Simulation summary

tetragonal PtRh2Ru (space group #119) was studied in PET-OMat-S (machine-learned potential), where its mean atomic volume equals 14 A^3/atom.
Within OFR2, orthorhombic barium trisulfide (space group #41) (uniaxial strain ε = +1.2% along [010]) is found to have a mean atomic volume of 27 A^3/atom. As measured, unstrained BaS3 (P21212) has a volume of 24.16 Å³/atom (diffraction).
orthorhombic CoZnTi4N2 (space group #38) was studied in r2SCAN, where its mean atomic volume equals 12 A^3/atom.
Within MACE-MPA-0 (machine-learned potential), rhombohedral HfNa2SeO6 (space group #148) is found to have a mean atomic volume of 11 A^3/atom.